Calculated properties

According to vdW-DF-cx, Hf3 S5 Se1 [Cm, no. 8] has a computed minimum direct energy gap of 0.787 eV. Measurements on Hf3 S5 Se1 (alloy, P-3m1) find a band gap of 1.73 eV (300 K, optical absorption edge).
At the GGA-PBEsol level, Co1 Fe1 [P-6m2, no. 187] (remark: not the ground state) shows a magnetic moment of 2.07 μB/atom. As measured, Co1 Fe1 (Pm-3m) has a saturation moment per atom of 2.4 μB (nearly complete atomic order).
At the HSE06@PBE level, a free-standing 2D crystal of ordered W0.5Mo0.5Se2 [C2/m, no. 12] (1 ML) shows a computed minimum direct energy gap of 2.054 eV. Experiment gives bulk W0.5Mo0.5Se2 (alloy, P63/mmc) a smallest direct gap of 1.6 eV (80 K, reflectance).
At the GGA-PBEsol level, the (010) surface of YSc2AlN4 [C2/m] (4.8 Å film) shows an electron affinity of 2.74 eV.
According to GGA-PBE, NaRhO2 [R-3m] has a cell parameter a of 3.158 Å, a lattice parameter c of 15.50 Å, a calculated density of 5.876 g/cm³, an average distance from each atom to its closest neighbor of 2.167 Å and an average distance d_avg from Na to the 6 nearest atoms of 2.403 Å. In the lab, NaRhO2 (R-3m) shows a = 3.097, c = 15.527 Å (diffraction).
At the HSE06@PBE level, Se1 Te1 [C2, no. 5] shows a computed minimum direct energy gap of 0.533 eV. Experiment gives Se0.5Te0.5 (alloy, P3121) an optical gap of 0.75 eV (approximate, nominal composition, optical absorption).
According to SevenNet-0 (machine-learned potential), Bi1 Ga1 In2 O6 [R3, no. 146] has a volume of 13.1 Å³ per atom.
At the revPBE level, the Pd1 Ru1 Si4 (11-20) surface [R-3m, no. 166] (8.1 Å thick) shows a density of states N(E) averaged over approximately EF ± 0.2 eV of 0.433 states/eV per atom.
At the HSEsol level, ordered Cu2MnSi0.5Ge0.5S4 [Pm, no. 6] shows a computed band-gap energy of 1.95 eV.
According to rVV10, a (101)-oriented slab of As2 Ca1 Co2 (film thickness ~11 Å, plane indexed on the ordered lattice, P replacing the outermost As atoms) has a workfunction of 4.74 eV.
At the HSE06@PBE level, Ge1 Na2 O4 Zn1 [C2/m, no. 12] shows a computed band-gap energy of 3.48 eV.
According to GGA-PBE, A15 Ta3Sn (remark: doubtful) has a density of states N(E) averaged over approximately EF ± 0.4 eV of 0.926 states/eV per atom.